DFT results

NaTl-type ZnLi (Fd-3m), strained +3.6% in shear between [001] and [110]
functional: r2SCAN
DOS within ~0.2 eV of EF: 0.293 states/eV per atom
average band velocity magnitude at EF: 10.60 10⁵ m/s
intraband plasma frequency ωp (isotropic average): 8.112 eV
ρ × λ (directional average): 8.395 10⁻¹⁶ Ω m²
strain energy: 2.442 meV atom⁻¹
σ_shear: 1.664 GPa

Cu3Ir (Pm-3m)
functional: RPBE
DOS within ~0.4 eV of EF: 0.711 states/eV per atom

AlNaSi (P4/nmm), at p = 4 GPa
functional: PBEsol
DOS within ~0.2 eV of EF: 0.154 states/eV per atom
arithmetic mean of the Voigt and Reuss shear moduli: 24.13 GPa
polycrystalline Young's modulus (Hill): 63.85 GPa
stiffness matrix element C11: 89.04 GPa
stiffness matrix element C12: 65.57 GPa
stiffness matrix element C13: 33.67 GPa

TiNb2C3 (P-3m1), with the lattice vectors of Hf2TiC3
functional: PBEsol
resistivity ρ at 300 K: 28.2 μΩ cm

AlB2-type TiB2 (P6/mmm)
functional: PET-MAD-S 1.6 (machine-learned potential)
V/N: 8.5 A^3/atom
expt.: volume 8.55 Å³/atom (diffraction)

Zn2STe (P3m1), -2% biaxial strain in the (0001) plane
functional: PBEsol
Debye temperature from elastic wave velocities: 266.9 K

Rb4BrF3 (Pm-3m)
functional: PBEsol
bulk modulus K: 20 GPa

AuAlGa (F-43m), 1 + 1 superlattice
functional: PBEsol
formation energy from the elements: -0.35 eV per atom

cristobalite-type BPO4 (I-4), +3% biaxial strain in the (100) plane, other dimensions held
functional: GLLB-SC
CBM effective mass: 0.61 m0

ordered Li2Se0.5S0.5 (P4/mmm)
functional: PBE
ΔE_mix vs. Fm-3m Li2S and Fm-3m Li2Se: 6.745 meV atom⁻¹

lanthanum hexaboride (Pm-3m), [001] axis strained uniaxially by +1%
functional: PBEsol
calculated bandgap: 0.00 eV

perovskite KMgF3 (Pm-3m)
functional: PET-OMAD-S (machine-learned potential)
V/N: 12.7 A^3/atom
expt.: volume 12.67 Å³/atom (diffraction)